First-principles data

At the LAK level, TiYO3 [P3m1] shows a magnetic moment per atom of 0.20 μB/atom. Measurements on TiYO3 (orthorhombic GdFeO3-type perovskite, Pnma) find a saturation moment per atom of 0.168 μB (single crystal, 5 K, SQUID magnetometry). At the LDA level, CoCuAl2 [P4/mmm] shows a magnetic moment per atom of 0.00 μB/atom. At the PBE level, trigonal Bi2CrV [P-3m1] (+1.6% equibiaxial strain in (0001), other strain components zero) shows a magnetic moment per atom of 1.23 μB/atom. At the RPBE level, orthorhombic Co5Ge2Pd3Si2 [Pmm2] (at a pressure of 4.5 GPa) shows a magnetic moment per atom of 0.14 μB/atom.